First-principles data

Calculations on the Hf-Ir-Pt compound HfIr₂Pt (P4/mmm) with r2SCAN yield a volume of 15.4 Å³/atom.

With r2SCAN, we obtain for MgPoO₃ (Pnma) a net magnetic moment of 0.00 μB/atom.

Calculations on H2Ge(NMe2)2 at 130 °C with B3LYP-D3(BJ) yield a saddle energy on oxide of -0.05 eV and a reaction energy on oxide of -0.55 eV.

With r2SCAN, we obtain for the (112̄2) face of zirconium iridium silicide (Zr₅Ir₃Si) (P6₃/mcm) (another cut) a work function of 3.86 eV.

Calculations on 10^16.5 cm⁻³ Zn-doped GaSe from growth at 900 °C and anion share 1 with VASP (PBEsol with hybrid band edges) yield a log10 of the holes per cm³ of 14.21, a log10 of the compensating charge per cm³ of 16.54 and a supersaturation of -0.572 eV.

With r2SCAN, we obtain for the (210) face of tantalum oxynitride (TaON) (P2₁3) (remark: perhaps lowered by a distortion) a surface energy of 0.69 J/m2.

Calculations on the U-Pt compound UPt₃ (R3̄m) with r2SCAN yield a volume of 17.9 Å³/atom. In experiments on UPt3 (P63/mmc), the volume is 17.62 Å³/atom (diffraction).

Calculations on CuPS₃ (P4₂/mnm) with r2SCAN yield a volume of 26.2 Å³/atom.

With r²SCAN+rVV10, we obtain for YHSe (R3̄m) (no spin) a calculated least direct gap of 2.39 eV.

With r2SCAN, we obtain for LiSi₈BO₁₈ (P1) a net magnetic moment of 0.00 μB/atom.

With r²SCAN+rVV10, we obtain for barium digermanide (BaGe₂) (P6/mmm) a net magnetic moment of 0.00 μB/atom.

With TASK, we obtain for zinc aluminum iridium oxide (ZnAl₂Ir₂O₇) (R3m) a calculated excess of the least direct gap over the band gap in TASK of 0.14 eV.

With r2SCAN, we obtain for Si: silicon with 2 Sb added and 1 Si removed, in charge state +1, structure 81d96f an energy from the start of -0.19 eV.

Calculations on double perovskite La₂MgZrO₆ with r2SCAN yield a density of 6.13 g/cm³, an energy above competing phases of 4 meV/atom and a cohesive energy of 6.83 eV/atom.

With the learned potential PET-MAD, at its own relaxed structure and not DFT's, we obtain for calcium tin sulfide (Ca₅Sn₂S₈) (Immm) a volume, as a learned potential alone relaxes it of 24.64 Å³ per atom, a formation energy, as a learned potential alone relaxes it of -1.766 eV per atom and an energy above rivals, as a learned potential alone relaxes it of 36 meV per atom.

Calculations on sodium indium chloride (Na₃InCl₆) (P3̄1c) with r²SCAN+rVV10 yield a formation energy of -1.88 eV/atom.